[r2SCAN] Sr₂AgSb (space group #166): lowest Γ-point phonon frequency excluding acoustic modes (imaginary reported as negative) = 61.40 cm^-1
[SevenNet-l3i5 (machine-learned potential)] CsLaS₂ (space group #194): lowest Γ-point phonon frequency excluding acoustic modes (imaginary reported as negative) = 31.38 cm^-1
[LDA] cadmium diarsenide (space group #98), -2.25% strain applied along the [110] axis: lowest Γ-point phonon frequency excluding acoustic modes (imaginary reported as negative) = 48.69 cm^-1
[optB86b-vdW] 1T-platinum ditelluride, -1% strain applied along the [11-20] axis: computed band-gap energy = 0.0 eV; vs expt.: PtTe2 (layered 1T, P-3m1): band gap 0.5 eV (monolayer, scanning tunneling spectroscopy)
[PBEsol] SrIn2P2 (space group R-3m): lowest Γ-point phonon frequency excluding acoustic modes (imaginary reported as negative) = 61.59 cm^-1
[r2SCAN] Na₂H₄O₂BrI (space group #25): ⟨ε∞⟩ = 2.593, orientationally averaged refractive index in the long-wavelength limit = 1.610
[BEEF-vdW] Al₅Sb₃As₂ (space group #8), ε_biax = +2.25% in the (001) plane: strain energy per atom = 8.470 meV per atom, mean in-plane normal stress in the tension-positive convention = 2.141 GPa
[TM] TiCu₂ (space group #63): density of states within about 0.4 eV of the Fermi energy = 0.576 states/eV per atom
[evGW@r2SCAN] NaIn₂ClBr₂ (space group #139): computed band-gap energy = 3.1 eV
[r2SCAN] Al₄Sb₃As (space group #166), under 6 GPa pressure: volume strain εV = -6.990 %
[r2SCAN] Bi2Si2O7 (space group C2/m), at 6 GPa: lattice parameter a = 7.048 angstrom, lattice constant b = 8.643 angstrom, c lattice constant = 4.714 angstrom, crystallographic density Dx = 6.851 g/cc, average nearest-neighbor distance = 1.739 angstrom, minimum distance from O to its nearest neighbors = 1.612 angstrom
[PET-OMAD-S+D3(BJ) (machine-learned potential)] AgTaCl₆ (space group #148), ε_biax = +0.75% in the (0001) plane: V/N = 23 Å³ per atom
[PET-OMAD-S (machine-learned potential)] In4LaCd (space group P4/mmm): ΔEf = -0.2 eV/atom
[optB86b-vdW] BiSbTe₃ (space group #11): computed Eg (direct) = 0.578 eV
[HSE06] Ta3Pt (space group Pm-3n): lowest Γ-point phonon frequency excluding acoustic modes (imaginary reported as negative) = 58.55 cm^-1
[PBEsol] CsKGaInCl6 (space group R3): lowest Γ-point phonon frequency excluding acoustic modes (imaginary reported as negative) = 37.64 cm^-1, ⟨ε∞⟩ = 4.099, orientationally averaged refractive index in the long-wavelength limit = 2.025